{"compound": "ordered PbS0.5Te0.5", "space_group": "P1", "system": "P incorporated on the S sublattice (site 2 of 3), substituted fraction x = 1/6", "method": "vdW-DF3-opt2", "remark": "doubtful: it includes the strain energy of another functional's geometry", "substitution energy [eV]": 1.90}
{"compound": "HfSe3", "space_group": "P21/m", "system": "Ru incorporated on the Se sublattice (site 3 of 3), substituted fraction x = 1/24", "method": "LDA", "remark": "doubtful: it includes the strain energy of another functional's geometry", "substitution energy [eV]": 3.41}
{"compound": "Sr4Mg3", "space_group": "P6/mmm", "system": "neutral O interstitial, supercell of 42 atoms", "method": "PBEsol", "density of states within about 0.4 eV of the Fermi level [states/eV per atom]": 1.030}
{"compound": "BaAgSb", "space_group": "I41md", "method": "PBEsol", "volume [Å³ per atom]": 30.7, "observed": "BaAgSb (P63/mmc): volume = 30.99 Å³/atom (diffraction)"}
{"compound": "monoclinic CsSnCl3 (001)", "space_group": "P21/c", "system": "7.7 Å thick film", "method": "LDA", "electron affinity [eV]": 3.37, "observed": "CsSnCl3 (Pm-3m): electron affinity = 3.47 eV (film, IPES aligned with DFT DOS)"}
{"compound": "ordered Cd0.8Zn0.2O", "space_group": "R3m", "method": "HISS", "mean electron mass [electron masses]": 0.24}
{"compound": "RhGaSe3", "system": "Sn incorporated on the Ga sublattice in a sheet, substituted fraction x = 1/4", "method": "PBEsol", "substitution energy [eV]": 0.52}
{"compound": "LaRhGe", "space_group": "P63/mmc", "system": "(11-20) surface, 8.5 Å film", "method": "HSE06", "work function [eV]": 3.79}
{"compound": "TiGa2", "space_group": "I41/amd", "method": "vdW-DF-cx", "density of states within about 0.4 eV of the Fermi level [states/eV per atom]": 0.420}
{"compound": "HfPdNiAl", "space_group": "P-3m1", "system": "neutral Pd antisite on the Hf site, supercell of 32 atoms", "method": "PBEsol", "density of states within about 0.4 eV of the Fermi level [states/eV per atom]": 0.553}
{"compound": "Ba8ZnGa2 (110)", "space_group": "C2/m", "system": "5.5 Å thick film", "method": "PET-MAD-S 1.6 (machine-learned potential)", "surface energy [J/m²]": 0.28}
{"compound": "Sc5AsSe4", "space_group": "Immm", "method": "PBEsol", "lattice constant a [Å]": 3.823, "lattice constant b [Å]": 5.389, "lattice constant c [Å]": 19.10, "density [g/cm³]": 5.196, "mean distance to the nearest neighbour [Å]": 2.683, "shortest distance between two atoms [Å]": 2.655}